Computed values

hexagonal Al3Ni2Ce (P6/mmm)
functional: DFT (PBEsol)
a-axis lattice constant: 5.232 Å
c: 4.000 Å
calculated density: 5.927 g cm⁻³
mean nearest-neighbor separation: 2.592 Å
experiment: a = 5.329, c = 4.052 Å (polycrystal, powder X-ray diffraction)

RbLiCrO4 (P31c)
functional: DFT (r2SCAN)
V/N: 16.4 Å³ per atom
experiment: RbLiCrO4 (P63): volume 16.89 Å³/atom (diffraction)

monoclinic C10H10Br2O2 (Cc)
functional: r2SCAN+D3(BJ)
V/N: 10.9 Å³ per atom
experiment: volume 11.84 Å³/atom (295 K, diffraction)

Al6Sb5As (Cm)
functional: HSE06@PBE
calculated band gap Eg: 1.67 eV

hexagonal AlCo6Rh (P-6m2)
functional: DFT (LDA)
magnetic moment per atom: 1.06 μB/atom

CdF2 (Pnma), +3% biaxial strain in the (010) plane, other dimensions held
functional: DFT (PBEsol)
calculated minimum direct band gap: 2.654 eV
experiment: unstrained CdF2 (Fm-3m): smallest direct gap 8.4 eV

monoclinic Al3In3As4P2 (Cm)
functional: mBEEF
calculated minimum direct band gap: 1.416 eV

trigonal ordered NbW0.5Mo0.5Co4 (P3m1)
functional: DFT (PBEsol)
enthalpy of formation: -0.12 eV/atom

hexagonal Sc4AlC2Pb (P-6m2)
functional: DFT (LDA)
remark: doubtful: it includes the strain energy of another functional's geometry
enthalpy of formation: -0.58 eV/atom

RbAlAsH (P63mc)
functional: DFT (r2SCAN)
bulk modulus K: 38 GPa

tetragonal Pd5MnAs (P4/mmm)
functional: PBEsol+DMFT
remark: not the ground state
calculated band gap Eg: 0.00 eV

NaCl (R3m), -1.5% biaxial strain in the (11-20) plane
functional: PET-OMat-S+D3(BJ) (machine-learned potential)
V/N: 28.6 Å³ per atom
experiment: unstrained NaCl (Fm-3m): volume 22.43 Å³/atom (diffraction)